DFT results

We ran r2SCAN+rVV10 on NiMo (space group P-6m2) and found that its D(E) averaged from about 0.2 eV below to about 0.2 eV above EF is 0.915 states/eV per atom and its Fermi velocity averaged over the Fermi surface is 4.609 10⁵ m/s.
We ran HSEsol on a 2D sheet of ordered W₀.₅Mo₀.₅O₃ (remark: doubtful) and found that its valence band maximum below the vacuum level is 9.30 eV.
When a 2D sheet of RuTiCl₆ is calculated with AM05, the valence band maximum below the vacuum level is 5.65 eV.
When TiHfCN (space group Cm) is calculated with GGA-PBEsol, the minimum first-shell distance around Ti is 2.121 Å and the longest Ti bond length in the first coordination shell is 2.251 Å.
When CdBiS₂Cl (space group Pnma) ((100) in-plane biaxial strain of -2%) is calculated with GGA-PBEsol, the electron effective mass m* is 0.42 m0.
When Mn₃PO₇ (space group R3m) is calculated with GGA-PBEsol, the density ρ is 4.057 g/cc, the mean nearest-neighbour (NN) spacing is 1.708 Å, the unit-cell edge length a is 7.990 Å, the c-axis lattice parameter is 6.836 Å and the average distance from the Mn site to its 4 nearest neighbors is 1.902 Å.
We ran SevenNet-l3i5 (machine-learned potential) on cotunnite (lead chloride) (space group Pnma) (uniaxial strain ε = -1.6% along [100]) and found that its average volume per atom is 28.1 Å³ per atom. Experimentally, unstrained PbCl2 (Pnma) has a volume of 25.91 Å³/atom (diffraction).
We ran MACE-MPA-0 (machine-learned potential) on Ni4TiZrSi4 (space group Cmmm) (remark: without LO-TO splitting) and found that its top zone-centre optical mode is 466 cm-1.
When Ti₂IrRuSi₄ (space group Pm) is calculated with r2SCAN+rVV10, the calculated energy band gap is 0.00 eV.
We ran PET-OMat-S (machine-learned potential) on soda niter (sodium nitrate) (under 8 GPa pressure) and found that its average volume per atom is 10.8 Å³ per atom. In the lab, NaNO3 (R-3c) at ambient pressure shows a volume of 12.48 Å³/atom (293 K, diffraction).
When GaAlAs2 (space group P3m1) is calculated with SCAN (remark: without LO-TO splitting), the top zone-centre optical mode is 366 cm-1.
We ran PET-OMat-S (machine-learned potential) on Mg₂SbBr (space group P6̄m2) and found that its K0 is 33 GPa.
We ran GGA-PBEsol on MgSb₂ (space group Amm2) and found that its E_f is -0.05 eV/atom.
When L10 NiCu (space group P4/mmm) is calculated with MEAM (force field), the average volume per atom is 11.4 Å³ per atom.
When TiC (space group Fm-3m) (on the lattice of HfC) is calculated with DFT-LDA, the mean nearest-neighbour (NN) spacing is 2.289 Å and the average distance from the Ti site to its 6 nearest neighbors is 2.289 Å.
We ran PBE+SOC on SrBiSi2 (space group P4/mmm) (at 0.5 GPa) and found that its D(E) averaged from about 0.2 eV below to about 0.2 eV above EF is 0.600 states/eV per atom.
We ran GGA-PBEsol on Hf₂Ti₂CrC₅ (space group R3̄m) ((0001) in-plane biaxial strain of +1%) and found that its out-of-plane strain ε⊥ for the (0001) orientation is -0.606 %.
We ran optB86b-vdW on V₈N₅ (space group Cmmm) and found that its D(E) averaged from about 0.4 eV below to about 0.4 eV above EF is 0.777 states/eV per atom.
We ran SCAN on LuGaO₃ (space group P6₃/mmc) (lattice fixed to that of LuAlO₃) and found that its electron effective mass m* is 0.34 m0.
We ran MACE-MPA-0 (machine-learned potential) on NiAs-type nickel(II) telluride and found that its average volume per atom is 18.7 Å³ per atom. When it is measured, the volume is 18.15 Å³/atom (diffraction).
When ordered Mg₀.₅Zn₀.₅F₂ (space group Cmmm) is calculated with DFT-LDA, the average volume per atom is 10.7 Å³ per atom.
When ordered Nb₀.₅Ta₀.₅Al₃ (space group C2/m) ((001) in-plane biaxial strain of +2%) is calculated with GGA-PBEsol, the average volume per atom is 16.1 Å³ per atom.
When ReAg₂Cl₆ (space group R3̄) ((0001) in-plane biaxial strain of -1.6%) is calculated with HSE06@PBE, the calculated energy band gap is 2.25 eV.
When ordered In₀.₂₅Ga₀.₇₅Se₀.₇₅S₀.₂₅ (space group P3m1) ((0001) in-plane biaxial strain of +0.75%) is calculated with PBE+D3(BJ), the average volume per atom is 25.1 Å³ per atom.